{"formula": "Rb6GaBAs4", "sg": "C2", "xc": "DFT (PBEsol)", "mean electron effective mass [electron masses]": 0.31}
{"formula": "C10H7N3", "sg": "P-1", "case": "-1.2% biaxial strain in the (010) plane", "xc": "r2SCAN+D3(BJ)", "calculated smallest direct gap [eV]": 2.395}
{"formula": "moganite (silica)", "case": "-0.8% biaxial strain in the (010) plane", "xc": "r2SCAN meta-GGA", "hole mass (harmonic mean over directions) [m_e]": 3.131, "energy relative to the unstrained cell [meV/atom]": 0.794, "mean in-plane stress, positive in tension [GPa]": -0.754}
{"formula": "Cu3In", "sg": "Fm-3m", "xc": "DFT (PBEsol)", "calculated band gap [eV]": 0.0}
{"formula": "NbSn2S6 (niobium tin sulfide)", "sg": "C2/m", "case": "on the lattice of VSn2S6", "xc": "r2SCAN+D3(BJ)", "mean distance to the nearest neighbour [Å]": 2.494, "mean distance from the Nb site to its 6 nearest neighbours [Å]": 2.481}
{"formula": "SbS3", "sg": "P-1", "xc": "r2SCAN+D3(BJ)", "volume [Å³ per atom]": 27}
{"formula": "B4NPAs2", "sg": "P-4m2", "xc": "GFN1-xTB (tight binding)", "remark": "without LO-TO splitting", "highest zone-center phonon frequency [cm⁻¹]": 832}
{"formula": "Mg2Sc2Li", "sg": "I4/mmm", "xc": "DFT (PBEsol)", "lowest optical phonon at the zone centre (negative if imaginary) [cm⁻¹]": 124.2}
{"formula": "LiLa2AgO2Se2", "sg": "P-4m2", "xc": "r2SCAN+D4", "hole mass (harmonic mean over directions) [m_e]": 0.593}
{"formula": "CuAg3V4O12 (copper silver vanadium oxide)", "sg": "Immm", "xc": "mBEEF", "remark": "doubtful: the average over energy may be far from the value at the Fermi level itself, and can even change the other way", "density of states within about 0.4 eV of the Fermi level [states/eV per atom]": 0.336}
{"formula": "Sr2MgSe3 (strontium magnesium selenide)", "sg": "Immm", "xc": "r2SCAN meta-GGA", "hole mass (harmonic mean over directions) [m_e]": 0.478}
{"formula": "intermetallic V4CrRu3", "sg": "P4/mmm", "xc": "DFT (PBEsol)", "calculated band gap [eV]": 0.0}
{"formula": "MgY2Te4 (magnesium yttrium telluride)", "sg": "R-3m", "case": "on the lattice of MgBi2Te4", "xc": "DD-r2SCANH", "calculated smallest direct gap [eV]": 2.850}
{"formula": "intermetallic Ta4CuAgGa2", "sg": "Pm", "xc": "HSE06 hybrid DFT", "calculated band gap [eV]": 0.0}
{"formula": "FeRhAl2", "sg": "P4/mmm", "xc": "SevenNet-0 (machine-learned potential)", "formation energy [eV per atom]": -0.8}
{"formula": "Cd5HgS3Te3", "sg": "Cm", "case": "-1.6% biaxial strain in the (001) plane", "xc": "LAK", "hole mass (harmonic mean over directions) [m_e]": 0.277}
{"formula": "C5H9NO6S", "sg": "P-1", "case": "+1.5% uniaxial strain along [001]", "xc": "DD-r2SCANH", "calculated band gap [eV]": 6.9}
{"formula": "lithium orthoniobate (Li3NbO4)", "sg": "I-42m", "xc": "r2SCAN meta-GGA", "hole mass (harmonic mean over directions) [m_e]": 2.207}
{"formula": "Zr3Bi2Sb (zirconium bismuth antimonide)", "sg": "Cmcm", "xc": "HSE06 hybrid DFT", "remark": "doubtful: it includes the strain energy of another functional's geometry", "formation energy [eV per atom]": -0.6}
{"formula": "SbGaO3", "sg": "P4mm", "xc": "rev-vdW-DF2", "lowest optical phonon at the zone centre (negative if imaginary) [cm⁻¹]": -122.3}
{"formula": "Hf2AuAs4", "sg": "P-4m2", "xc": "RPA@r2SCAN", "formation energy [eV per atom]": -0.6}
{"formula": "CsK5Sb2 (cesium potassium antimonide)", "sg": "P3m1", "xc": "DFT (PBEsol)", "shear modulus (Hill average) [GPa]": 5.99, "Young's modulus (Hill average) [GPa]": 15.46, "elastic constant C11 [GPa]": 22.57, "elastic constant C12 [GPa]": 10.94, "elastic constant C13 [GPa]": 4.78}
{"formula": "In2AlSb3 (indium aluminum antimonide)", "sg": "Cmcm", "xc": "DFT (PBEsol)", "formation energy [eV per atom]": 0.0}
{"formula": "Ru6Al5Ga3", "sg": "Pm", "xc": "r2SCAN meta-GGA", "density [g/cm³]": 7.636, "mean distance to the nearest neighbour [Å]": 2.514, "lattice constant a [Å]": 7.182, "lattice constant b [Å]": 4.201, "lattice constant c [Å]": 7.278, "β of the conventional cell [°]": 109.7}
{"formula": "Ba2RuFeO6 (barium ruthenium iron oxide)", "sg": "P4/mmm", "case": "P4/mmm order with 67% unlike pairs", "xc": "r2SCAN meta-GGA", "density [g/cm³]": 6.769, "mean distance to the nearest neighbour [Å]": 2.148}
{"formula": "Zn3In3Si2TaO14", "sg": "P321", "xc": "DFT (PBEsol)", "volume [Å³ per atom]": 12}
{"formula": "Ag3HfF7 (silver hafnium fluoride)", "sg": "R3m", "xc": "DFT-LDA", "volume [Å³ per atom]": 13}
{"formula": "SrZnS2O8", "sg": "P-3", "xc": "MACE-MPA-0 (machine-learned potential)", "elastic constant C44 [GPa]": 19.90, "Poisson's ratio (Hill average)": 0.237, "longitudinal speed of sound in a polycrystal [km/s]": 4.311, "transverse speed of sound in a polycrystal [km/s]": 2.531, "elastic Debye temperature [K]": 353.1}
{"formula": "rubidium tetrafluoroaurate (RbAuF4)", "sg": "P4/mmm", "case": "at 2.5 GPa", "xc": "DFT-LDA", "volume [Å³ per atom]": 18, "expt.": "RbAuF4 (I4/mcm) at ambient pressure: volume 18.86 Å³/atom (diffraction)"}
{"formula": "Ca4SbBr5", "sg": "C2/m", "xc": "HSE06 hybrid DFT", "mean electron effective mass [electron masses]": 0.47}
{"formula": "Au4CuBi4", "sg": "I-42m", "case": "at 6 GPa", "xc": "DFT (PBEsol)", "volume [Å³ per atom]": 22}
{"formula": "Sb2B2P3As", "sg": "P3m1", "xc": "OFR2", "formation energy [eV per atom]": 0.0}